Calculated properties

Cu2CaSiS3Se (Cm, monoclinic) was studied in GGA-PBEsol, where its transverse speed of sound in a polycrystal equals 2.224 km/s and its elastic Debye temperature equals 275.6 K. HfAuLi2 (F-43m, cubic) was studied in HSE06 hybrid DFT, where its density of states within about 0.2 eV of the Fermi level equals 1.150 states/eV per atom and its mean Fermi velocity equals 1.881 10⁵ m/s. Within r2SCAN meta-GGA, In2Ga4AlP7 (Imm2, orthorhombic) (+2% uniaxial strain along [100]) is found to have a lattice constant a of 4.019 Å, a lattice constant b of 3.941 Å, a lattice constant c of 38.90 Å, a density of 4.056 g/cm³, a mean distance to the nearest neighbour of 2.411 Å and a shortest distance from Ga to its first shell of neighbours of 2.381 Å. Within HSE06 hybrid DFT, RbInC2O6 (R-3) is found to have a formation energy of -1.66 eV/atom. MgZnTe2 (P-4m2, tetragonal) was studied in r²SCAN+D4, where its volume equals 30.7 Å³/atom. Within PET-MAD-S 1.6 (machine-learned potential), LaY2Sn (P4/mmm, tetragonal) is found to have a formation energy of -0.42 eV/atom. Within BEEF-vdW, Ta5Ru (C2/m) is found to have a density of states within about 0.2 eV of the Fermi level of 0.728 states/eV per atom. Ga3AlPN3 (Pm, monoclinic) was studied in rVV10 (remark: doubtful: it includes the strain energy of another functional's geometry), where its formation energy equals -0.52 eV/atom. Within GGA-PBEsol, TaW2B6 (R-3m, rhombohedral) is found to have a computed band gap of 0.00 eV. half-Heusler HfPdSn (F-43m, cubic) (at 1 GPa) was studied in r²SCANh, where its computed smallest direct gap equals 2.004 eV. Within PET-OMAD-S (machine-learned potential), BaPtZn3 (I4mm, tetragonal) is found to have a lowest optical phonon at the zone centre (negative if imaginary) of 63.59 cm⁻¹. ScGa2AlN4 (Cmmm) (+1% biaxial strain in the (010) plane) was studied in DFT-LDA, where its computed smallest direct gap equals 0.287 eV. Within r2SCAN meta-GGA, VPb2Br6 (C2/m, monoclinic) is found to have a magnetic moment of 0.33 μB/atom. Within GGA-PBEsol, NaKAuP (Ama2, orthorhombic) is found to have a lowest optical phonon at the zone centre (negative if imaginary) of 50.37 cm⁻¹. Within r2SCAN meta-GGA, CaNiF6 (R-3, rhombohedral) (+1.5% uniaxial strain along [1-100]) (remark: without LO-TO splitting) is found to have a highest zone-center phonon of 642 cm-1. Within GGA-PBEsol, Ta4AuC2As (P-6m2, hexagonal) is found to have a volume of 14.2 Å³/atom. Within r2SCAN meta-GGA, CuScW2O8 (C2/c, monoclinic) is found to have a volume of 11.4 Å³/atom. Within SevenNet-l3i5 (machine-learned potential), In4AlN2P3 (R3m, rhombohedral) is found to have an elastic constant C44 of 24.89 GPa, a Poisson's ratio (Hill average) of 0.333, a Vickers hardness (empirical estimate) of 4.441 GPa, a longitudinal speed of sound in a polycrystal of 4.900 km/s, a transverse speed of sound in a polycrystal of 2.453 km/s and an elastic Debye temperature of 298.7 K. V2Fe3Al (P4/mmm, tetragonal) was studied in DFT-LDA, where its magnetic moment equals 0.11 μB/atom. Zn2HgSe3 (I2_12_12_1, orthorhombic) was studied in OFR2, where its formation energy equals -0.44 eV/atom. Cs2ZnCl5 (P4/mmm, tetragonal) was studied in GGA-PBEsol, where its highest zone-centre vibration of the computed cell equals 243.9 cm⁻¹. Within SevenNet-l3i5+D3(BJ) (machine-learned potential), BaSrCa2Ge2 (Pmn2_1, orthorhombic) (on the lattice of BaSrCa2Sn2) is found to have a lowest optical phonon at the zone centre (negative if imaginary) of 30.54 cm⁻¹. L12 ZnPt3 was studied in r²SCAN+rVV10, where its density of states within about 0.2 eV of the Fermi level equals 0.819 states/eV per atom and its mean Fermi velocity equals 4.706 10⁵ m/s. BaSI (Immm, orthorhombic) was studied in rVV10, where its volume equals 39.0 Å³/atom. Within r2SCAN meta-GGA, Ga5N2P2Sb (R3m, rhombohedral) (remark: without LO-TO splitting) is found to have a highest zone-center phonon of 635 cm-1. Mg3ZnO4 (C2/m) was studied in GGA-PBEsol, where its formation energy equals -2.42 eV/atom. Ag2PbGeS2Se2 (C2, monoclinic) was studied in r2SCAN meta-GGA, where its lowest optical phonon at the zone centre (negative if imaginary) equals 32.26 cm⁻¹, its mean electronic relative permittivity equals 8.351 and its long-wavelength refractive index (mean over directions) equals 2.890. Zn4TaNbN6 (Cm) was studied in r2SCAN meta-GGA, where its electron effective mass equals 0.75 m_e. ZnZr3 (P-6m2, hexagonal) was studied in HSE06 hybrid DFT (remark: without LO-TO splitting), where its highest zone-center phonon equals 191 cm-1. NbCoSi (F-43m) was studied in GGA-PBEsol, where its computed band gap equals 0.86 eV. VPd2Pt (P4/mmm, tetragonal) (-1.6% biaxial strain in the (100) plane) was studied in HSE06 hybrid DFT, where its lowest optical phonon at the zone centre (negative if imaginary) equals 121.1 cm⁻¹. cotunnite (PbCl2) (Pnma) was studied in r2SCAN meta-GGA, where its lattice constant a equals 7.659 Å, its lattice constant b equals 4.549 Å, its lattice constant c equals 9.163 Å, its density equals 5.785 g/cm³, its mean distance to the nearest neighbour equals 2.857 Å and its shortest distance from Pb to its first shell of neighbours equals 2.835 Å. In experiments on it, a = 7.608, b = 4.525, c = 9.03 Å (on the paper's own axes) and the density is 5.85 g/cm³ (cotunnite).